DFT results

* B2 CoFe (space group Pm-3m): DFT (PBE) average volume per atom 11.5 Å^3/atom [experimental value: volume = 11.66 Å³/atom (diffraction)]
* nickel chromium oxide (NiCrO₄) (space group C2/m, no. 12): PBE+D3(BJ) lattice parameter a 9.065 Å, b lattice parameter 2.859 Å, cell parameter along the c axis 4.938 Å, mass density 4.615 g cm⁻³, average nearest-neighbor distance 1.898 Å, conventional unit-cell parameter β 100.7 deg
* SnGeSb₄Se₈ (space group Cm, no. 8), 2D sheet, 1 layer thick: vdW-DF-cx (remark: doubtful) electron affinity (EA) 5.40 eV
* BPC₂ (space group P222₁, no. 17), (110) slab, 5.7 Å thick film: DFT (PBEsol) ionisation energy 4.79 eV
* TiRuNiAl intermetallic (space group P4mm, no. 99), (110) slab, 8.6 Å thick film: DFT (PBE) (remark: doubtful: it includes the strain energy of another functional's geometry) γ_surf 1.85 J m-2
* Li₃Cu intermetallic (space group Pm3̄m, no. 221): DFT (PBEsol) ΔE_mix vs. Fm3̄m Li and Fm3̄m Cu 66.96 meV/atom, Hill-averaged Poisson ratio 0.308, speed of sound (longitudinal, polycrystalline) 4.326 km/s, transverse acoustic velocity v_T in polycrystalline form 2.280 km/s, Debye temperature from elastic wave velocities 309.6 K
* anatase TiO₂, (110) slab, 5.3 Å thick film: DFT (PBEsol) ionisation energy 7.27 eV [experimental value: TiO2 (anatase, I41/amd): ionisation energy = 7.3 eV (valence band maximum relative to vacuum)]
* zirconium titanium hydride (ZrTiH₄) (space group C2/m, no. 12): DFT (PBEsol) lattice parameter a 5.418 Å, b lattice parameter 3.356 Å, cell parameter along the c axis 5.432 Å
* manganese silicide (MnSi₂) (space group I4/mcm, no. 140), (101) slab, 7.2 Å thick film: DFT (PBE) (remark: doubtful) density of states within about 0.2 eV of the Fermi energy 0.749 states/eV per atom
* cadmium zinc sulfide (CdZn₄S₅) (space group R3m, no. 160), (112̄0) slab, 7.7 Å thick film: DFT (PBE) (remark: doubtful: it includes the strain energy of another functional's geometry) γ_surf 0.43 J m-2
* zincblende GaBi, (110) slab, 4.5 Å thick film: DFT (PBEsol) theoretical lowest direct bandgap 1.019 eV
* R-MnO₂, (100) slab, 18.1 Å thick film: DFT-LDA (remark: not the ground state) γ_surf 1.37 J m-2
* zirconium tungsten carbide (ZrWC₂), (112̄0)-oriented film, thickness: approx. 9 Å, indexing: ordered cell: DFT-LDA density of states within about 0.2 eV of the Fermi energy 0.549 states/eV per atom
* L12 AlFe₃, (111) slab, 10.4 Å thick film: DFT (PBEsol) E_vac − E_F 4.91 eV
* GeSiO₄ (space group P2₁, no. 4), (001) slab, 7.0 Å thick film: HSE06@PBE theoretical bandgap energy 4.85 eV
* Cs6OBr4 (space group R-3c): HSE06@PBE theoretical bandgap energy 3.50 eV
* SiC (space group P3m1), P substituting for Si (site 3 of 5), 1 in 20: PET-OMAD-S (machine-learned potential) substitution energy E_sub 0.66 eV
* CuPt-type InGaP₂, Pb replacing In, site fraction 1/7: DFT (PBEsol) (remark: doubtful) net spin magnetisation per cell 0.336 Bohr magnetons, highest spin moment of any atom 0.040 Bohr magnetons
* In₂ScGaAl₄O₁₂ (space group P1, no. 1): optB88-vdW electron effective mass m* 0.35 m0
* PtNiSi2 (space group Pmc21): DFT (PBE) density of states within about 0.4 eV of the Fermi energy 0.266 states/eV per atom
* barium zirconium tantalum oxide (Ba₂ZrTaO₆) (space group Fm3̄m, no. 225): DFT (PBEsol) transverse acoustic velocity v_T in polycrystalline form 3.497 km/s, Debye temperature from elastic wave velocities 480.6 K
* tin selenide (SnSe₂), 2D sheet: DFT (PBEsol) theoretical width of the largest electronic gap close to E_F 0.719 eV, theoretical energy of the lowest unoccupied state relative to the highest occupied state 0.719 eV
* D019 Zr₃Al, (0001) slab, 5.0 Å thick film: r2SCAN meta-GGA γ_surf 1.77 J m-2
* Ag (space group R-3m): r2SCAN meta-GGA lattice parameter a 2.908 Å, cell parameter along the c axis 21.32 Å
* W₂SSe₃ (space group C2/m, no. 12), 2D sheet, 1 layer thick: r2SCAN+D3(BJ) average nearest-neighbor distance 2.468 Å, geometric thickness (center to center of the outermost atoms) 3.384 Å, lattice parameter a 3.269 Å, b lattice parameter 5.658 Å
* zirconium copper silicide (ZrCuSi₂) (space group P4/nmm, no. 129), neutral B interstitial, (001) biaxial strain ε = -1% (indexed on the ordered crystal's axes), 32 atoms per cell, elemental reference states: r2SCAN meta-GGA E_form 0.57 eV
* L12 PtCu₃, Zn replacing Pt, site fraction 1/8: DFT (PBE) lattice parameter a 3.721 Å, doped-site bond distance d_avg, averaged over the 12 nearest neighbours 2.615 Å, ΔV_atom/V_atom -0.447 %
* MoCrAl (space group I4mm), (110) surface, 10.8 Å film: DFT (PBE) (remark: doubtful) density of states within about 0.2 eV of the Fermi energy 0.838 states/eV per atom
* Te₂GeO₆ (space group P2₁/c, no. 14), (010) slab, 6.9 Å thick film: PBEsol+D3(BJ) electron affinity (EA) 3.89 eV
* ReFe₃ intermetallic (space group P6₃/mmc, no. 194), (0001) slab, 10.0 Å thick film: PET-OMat-S (machine-learned potential) γ_surf 2.71 J m-2
* TiTaRu₄Al₂ intermetallic (space group R3̄m, no. 166), (112̄0) slab, 4.3 Å thick film: r2SCAN meta-GGA (remark: doubtful) density of states within about 0.2 eV of the Fermi energy 0.917 states/eV per atom
* Ta2TiC3 (space group P-3m1): PET-MAD-S 1.6 (machine-learned potential) average volume per atom 10.8 Å^3/atom